Cs2LiInCl6 (R-3m): theory against experiment

Volume: calculated: SevenNet-l3i5 (machine-learned potential) 29.76 Å³/atom; r²SCAN+rVV10 27.29 Å³/atom; DFT (LDA) 25.45 Å³/atom; PET-OMAD-S+D3(BJ) (machine-learned potential) 25.77 Å³/atom; DFT-PBEsol 27.36 Å³/atom; SevenNet-0 (machine-learned potential) 29.68 Å³/atom; DFT-r2SCAN 28.19 Å³/atom; DFT-PBE 30.03 Å³/atom; MACE-MPA-0 (machine-learned potential) 29.6 Å³/atom; vdW-DF 30.67 Å³/atom | lab: 28.02 Å³/atom (diffraction)